Zn2HgSeTe2 (#156) / SevenNet-0 (machine-learned potential) / V/N 29.8 Å³/atom
HfTi2NiSi4 (#6), +0.75% biaxial strain parallel to (100) / r²SCAN / V/N 15.3 Å³/atom
ψ-Au3In2, -1.2% biaxial strain parallel to (0001) / GGA-PBE / V/N 21.7 Å³/atom
A15 trivanadium silicide / GGA-PBEsol / V/N 12.6 Å³/atom [observed: volume 13.30 Å³/atom (diffraction)]
Pt3Pd4NiSi8 (Pm), +1.5% uniaxial strain along [100] / MACE-MPA-0 (machine-learned potential) / V/N 14.7 Å³/atom
Sr2MnO3Cl (P4/nmm), spins alternating (100) planes / DFT-LDA / V/N 14.7 Å³/atom [observed: Sr2MnO3Cl (P4/nmm): volume 15.54 Å³/atom (diffraction)]
CaMnPBr (P4/mmm) / MACE-MPA-0 (machine-learned potential) (remark: not the ground state) / V/N 23.4 Å³/atom
Cd6SeSTe4 (#143), -1.2% uniaxial strain parallel to [1-100] / PET-OMAD-S (machine-learned potential) / V/N 31.3 Å³/atom
orthorhombic tridymite (silicon(IV) oxide) (#20), -0.75% uniaxial strain parallel to [100] / PBEsol+D3 / V/N 13.2 Å³/atom [observed: unstrained SiO2 (C2221): volume 15.08 Å³/atom (diffraction)]
Ag3Bi2SbS6 (#164) / RPBE+D3 / V/N 22.2 Å³/atom
Fe4B3 (C2/c) / PET-OMat-S (machine-learned potential) / V/N 8.6 Å³/atom
W3MoSe8 (Cmcm) / GFN1-xTB (tight binding) / V/N 19.0 Å³/atom
AlB2-type YB2 (P6/mmm), +2% biaxial strain in the (0001) plane / GGA-PBE / V/N 12.5 Å³/atom [observed: unstrained YB2 (P6/mmm): volume 12.12 Å³/atom (diffraction)]
hcp elemental magnesium / SevenNet-l3i5 (machine-learned potential) / V/N 22.9 Å³/atom [observed: volume 23.24 Å³/atom (diffraction)]
ScNb2 (P63/mmc) / MACE-MPA-0 (machine-learned potential) / V/N 19.4 Å³/atom
MnFeCo3Ni3 (#99), -1% uniaxial strain parallel to [110] / PET-OMat-S (machine-learned potential) / V/N 11.0 Å³/atom